Task: estimate the r²SCAN result for Ta4VGeC4 (P3m1).
Answer: volume per atom 12 Å^3/atom

Q: What does r²SCAN give for Sc3RhPt2Al3 (P-62m)?
A: The volume per atom is 17 Å^3/atom.

Q: What does r²SCAN give for DyTmCO (R3m)?
A: The volume per atom is 15 Å^3/atom.

Task: estimate the r²SCAN result for lead nickelate (PbNiO3) (Pnma).
Answer: volume per atom 11 Å^3/atom

Task: estimate the r²SCAN result for NaBC5 (Pm).
Answer: volume per atom 11 Å^3/atom

Task: estimate the r²SCAN result for manganese(II) nitride (Mn3N2) (R-3c).
Answer: volume per atom 11 Å^3/atom

Task: estimate the r2SCAN+U result for K2CuFeF6 (I4/mmm).
Answer: volume per atom 14 Å^3/atom

Task: estimate the r²SCAN result for manganese chromate (MnCrO4) (Cmmm).
Answer: volume per atom 9 Å^3/atom
As measured, MnCrO4 (Cmcm) has a volume of 12.84 Å³/atom (298 K, diffraction).

Task: estimate the PBE result for ScPt2Al (Fm-3m).
Answer: volume per atom 16 Å^3/atom

Q: What does r²SCAN give for YPdTl (P-62m)?
A: The volume per atom is 22 Å^3/atom.
As measured, YPdTl (P-62m) has a volume of 21.67 Å³/atom (diffraction).

Q: What does r²SCAN give for Mg2RhB2 (Immm)?
A: The volume per atom is 12 Å^3/atom.

Task: estimate the r2SCAN+U result for Cs2CrI3Br (Fmm2).
Answer: volume per atom 51 Å^3/atom

Q: What does r2SCAN+U+rVV10 give for MnMoBr5 (C2221)?
A: The volume per atom is 29 Å^3/atom.

Task: estimate the PBE result for cubic potassium cesium antimonide.
Answer: volume per atom 42 Å^3/atom

Task: estimate the r2SCAN+rVV10 result for AgBiSeI2 (Cmcm).
Answer: volume per atom 31 Å^3/atom

Q: What does PBE give for BaSiOSe2 (P212121)?
A: The volume per atom is 27 Å^3/atom.

Task: estimate the rev-vdW-DF2 result for KAsSeS (P1).
Answer: volume per atom 29 Å^3/atom

Q: What does r²SCAN give for KPtAs (P63/m)?
A: The volume per atom is 25 Å^3/atom.

Task: estimate the HSE06+D3 result for aluminium oxyfluoride (AlOF) (P21/c).
Answer: volume per atom 10 Å^3/atom

Q: What does r2SCAN+rVV10 give for RbPaS3 (I4/mcm)?
A: The volume per atom is 28 Å^3/atom.

Q: What does r2SCAN+D4 give for RhSCl (P-3m1)?
A: The volume per atom is 19 Å^3/atom.

Q: What does PBE give for NbFeB (P-62m)?
A: The volume per atom is 11 Å^3/atom.
In experiments on it, the volume is 11.22 Å³/atom (diffraction).

Task: estimate the r²SCAN result for Li6Hg2S5 (Fmm2).
Answer: volume per atom 21 Å^3/atom

Task: estimate the r2SCAN+rVV10 result for CaZn2P2 (P-3m1).
Answer: volume per atom 19 Å^3/atom
As measured, it has a volume of 19.31 Å³/atom (diffraction).